DFT results

## tetragonal BaMoO4
RPBE results
compression modulus: 46 GPa
observed: bulk modulus 56 GPa (scheelite, high-pressure synchrotron powder X-ray diffraction)

## Ba in Im-3m
r2SCAN0 results
Debye temperature T_D: 104 K
observed: Debye temperature 110 K (approximate value)

## tetragonal Mn2B in #140
optB88-vdW results
V/N: 8.8 Å3/atom
observed: volume 9.29 Å³/atom (diffraction)

## Fe3P in #82
HSEsol results
net spin moment: 2.01 μ_B/atom
observed: saturation moment per atom 1.35 μB

## cubic Sc2O3 in #206
revTPSS results
computed energy gap: 4.03 eV
observed: band gap 6.0 eV (approximate)

## chalcopyrite CdSiAs2
DFT (LDA) results
V/N: 23.0 Å3/atom

## scheelite CaWO4
optB86b-vdW results
ΔE_f: -2.83 eV/atom
observed: formation enthalpy -1645.2 kJ/mol, or -2.8418 eV/atom (single crystal, 298 K)

## L12 FePd3
OFR2 results
net spin moment: 1.08 μ_B/atom
observed: saturation moment per atom 1.1 μB (magnetic induction)

## Mn3Sn in #194
DFT-PBEsol results
compression modulus: 167 GPa
observed: bulk modulus 64.5 GPa (hexagonal kagome, antiferromagnetic, single crystal, 300 K, resonant ultrasound spectroscopy)

## pyrite-type MnSe2 in Pa-3
DFT-HSE06 results
unit cell dimension a: 6.452 Å
observed: a = 6.43 Å (cubic)

## wurtzite CdSe in P63mc
r2SCAN+D3 results
remark: the highest of several in any direction
longitudinal optical phonon frequency at the Γ point: 207 cm⁻¹
observed: zone-centre LO phonon 209 cm⁻¹ (wurtzite, A1)

## hexagonal CrH in P63/mmc
BLYP results
elastic stiffness constant C33: 411 GPa
elastic stiffness constant C44: 155 GPa
elastic stiffness constant C66: 112 GPa

## thenardite-type Cd2SiO4
DFT (LDA) results
ΔE_f: -2.10 eV/atom

## Rb2ZrF6 in #164
vdW-DF3-opt2 results
unit cell dimension a: 6.099 Å
cell parameter along the c axis: 4.746 Å
observed: a = 6.16, c = 4.82 Å (diffraction)

## layered LiCoO2 in #166
DFT-r2SCAN results
compression modulus: 168 GPa
observed: bulk modulus 149 GPa

## CoPt3 in Pm-3m
BLYP results
unit cell dimension a: 3.963 Å
observed: a = 3.831 Å (ordered Cu3Au type)

## niggliite (PtSn)
rVV10 results
ΔE_f: -0.53 eV/atom
observed: formation enthalpy -117 kJ/mol (give or take 0.022, at 298 K, by direct calorimetry)

## MnSiO3 clinopyroxene
BLYP results
elastic stiffness constant C33: 129 GPa
elastic stiffness constant C44: 33.4 GPa
elastic stiffness constant C66: 17.9 GPa

## CaNb2O6 in Pbcn
DFT (LDA) results
remark: of the electrons alone, at long wavelengths
refractive index n: 2.20
refractive index anisotropy (Δn): 0.123
observed: refractive index 2.07 (fersmite, at 589 nm, least principal value, natural mineral, about 6 wt% rare-earth oxides and 2 wt% TiO2)

## pyrochlore Y2Ti2O7 in #227
r2SCAN+D3 results
ΔE_f: -3.68 eV/atom
observed: formation enthalpy -3870 kJ/mol (powder, 298.15 K, oxide melt solution calorimetry)

## V2CAs in P63/mmc
AM05 results
V/N: 11.5 Å3/atom

## K2AgVS4 in #70
optB88-vdW results
computed minimum direct band gap: 1.38 eV

## BeSO4 in #82
PBE+D3 results
V/N: 11.7 Å3/atom
observed: volume 11.59 Å³/atom (diffraction)

## LiH in Fm-3m
rVV10 results
transverse optical phonon frequency at the Γ point: 557 cm⁻¹
observed: zone-centre TO phonon 584 cm⁻¹ (table mostly at 300 K)

## Sn2Ta2O7 in Fd-3m
LAK results
ΔE_f: -2.44 eV/atom

## Pd2HfGa in #225
DFT-r2SCAN results
V/N: 16.2 Å3/atom

## β-pyrochlore KOs2O6
optB86b-vdW results
V/N: 14.4 Å3/atom
observed: volume 14.25 Å³/atom (diffraction)

## CdI2-type GeI2, geometry optimized at the r²SCAN+rVV10 level
G0W0 from PBE results
computed energy gap: 2.70 eV
observed: band gap 2.59 eV (optical measurement)

## A15 V3Si in #223
B3LYP results
compression modulus: 189 GPa
observed: bulk modulus 177 GPa

## calciotantite (CaTa4O11)
HSEsol results
computed energy gap: 5.16 eV
observed: band gap 4.4 eV (powder)

## CdSiP2 in #122, with r2SCAN cell and atomic positions
LC-ωPBE results
computed minimum direct band gap: 6.30 eV
observed: smallest direct gap 2.65 eV (chalcopyrite, 293 K, thermoreflectance)

## ScRh3 in Pm-3m
LAK results
ΔE_f: -0.63 eV/atom
observed: formation enthalpy -207 kJ/mol (give or take 0.015, by direct synthesis calorimetry)